Calculations on InIrO (R-3) with DFT-r2SCAN yield a volume of 15.0 Å³/atom.

With DFT-r2SCAN, we obtain for Fe5Al6Si2 (I-43m) a volume of 12.7 Å³/atom.

With r2SCAN+rVV10, we obtain for YP (P-6m2) a volume of 23.4 Å³/atom. Experiment gives YP (Fm-3m) a volume of 22.69 Å³/atom (diffraction).

With r2SCAN+rVV10, we obtain for In2SnO5 (P-1) a volume of 12.5 Å³/atom.

Calculations on NbNi (Pnma) (spin polarization neglected) with DFT-r2SCAN yield a volume of 14.4 Å³/atom.

With r2SCAN+rVV10, we obtain for TlZr3F13 (P-3m1) a volume of 14.3 Å³/atom.

With DFT-r2SCAN, we obtain for SrCaAgF5 (Cmcm) a volume of 14.6 Å³/atom.

Calculations on β-trilithium vanadate with DFT-r2SCAN yield a volume of 10.5 Å³/atom. Experiment gives it a volume of 10.65 Å³/atom (diffraction).

With r2SCAN+rVV10, we obtain for Y2Sc2ZrP3 (C2221) a volume of 19.6 Å³/atom.

With r2SCAN+U, we obtain for CuBeO2 (P42/mmc) a volume of 8.7 Å³/atom.

With r2SCAN+U, we obtain for NiIn2O5 (C2/c) a volume of 11.0 Å³/atom.

Calculations on spinel manganous ferrite (Fd-3m) with r2SCAN+U+rVV10 yield a volume of 11.0 Å³/atom. Experimentally, it has a volume of 10.96 Å³/atom (diffraction).

Calculations on Mg5Au4Al11 (C2/m) with DFT-r2SCAN yield a volume of 18.1 Å³/atom.

Calculations on BaPt5In2 (P-3m1) with DFT-r2SCAN yield a volume of 21.3 Å³/atom.

With r2SCAN+rVV10, we obtain for molybdenum oxide dichloride (Immm) a volume of 19.4 Å³/atom.

With r2SCAN+rVV10, we obtain for TaIr (Pmma) a volume of 15.8 Å³/atom.